DFT results

compound  space group  system  expt.  theory  remark  atomic volume [Å³ per atom]
WTa2Al8  C2/m  -1% uniaxial strain along [001]  -  PBEsol  -  15.5
YLu2Sc3Pd6  Immm  -0.5% uniaxial strain along [001]  -  HSE06  -  19.4
Pt₂Cu₃Ga₂  R3m  +3% uniaxial deformation along [0001]  -  PET-OMat-S (machine-learned potential)  -  14.4
NbWZr₂S₈  P3m1  under 1 GPa  -  r2SCAN+D3(BJ)-ATM  -  20.2
Ba₂Mg₆In  P-3m1  -  -  PBEsol  -  29.4
Ti3MoN4  R-3m  +3% biaxial strain in the (0001) plane  -  GFN1-xTB (tight binding)  -  10.0
Ca₈Ir  Fm-3m  -  -  SG4  -  37.9
MoOBr₄  I4  -  -  optPBE-vdW  -  27.5
YAlSi₂  P-3m1  -  -  OFR2  -  19.4
ScMn₃Pt₁₂  P4/mmm  -  -  PBEsol  -  14.7
BaSrIn₂P₂  P-3m1  -  -  PBEsol  -  28.4
ScPt₅In₂  I4/mmm  -  -  PET-OMAD-S (machine-learned potential)  -  16.4
CaCdC2O6  R-3  -  -  r2SCAN  -  11.9
Mg6SnO8  Fm-3m  -  -  r2SCAN-L  -  10.3
KScRu₂O₆  P4/mmm  under 12 GPa  -  AM05  -  10.7
Ga4B3As7  R3m  -1% biaxial strain in the (0001) plane  -  PBEsol  -  18.4
Ti  Cccm  -  Ti (P63/mmc): volume 17.66 Å³/atom (diffraction)  PBEsol  -  16.5
FeRu₄CoAl₆  Amm2  -  -  PET-OMat-S (machine-learned potential)  not the ground state  13.1
Y2PdAu3Ga4  P-4m2  -  -  r2SCAN  -  19.2
B2 CdO  -  -  CdO (Fm-3m): volume 12.95 Å³/atom (diffraction)  optPBE-vdW  -  12.8
Mg3Hg2SeTe4  R3m  -1% biaxial strain in the (0001) plane  -  MACE-MPA-0+D3(BJ) (machine-learned potential)  -  32.3
CdZn₃Se₃Te  Ima2  -  -  HSE06  -  26.0
CoPtNi  P3m1  +1.5% equibiaxial strain in (11-20)  -  PET-OMat-S (machine-learned potential)  -  13.0
Ti3MoCu3  R3m  at 3 GPa  -  r2SCAN  -  14.4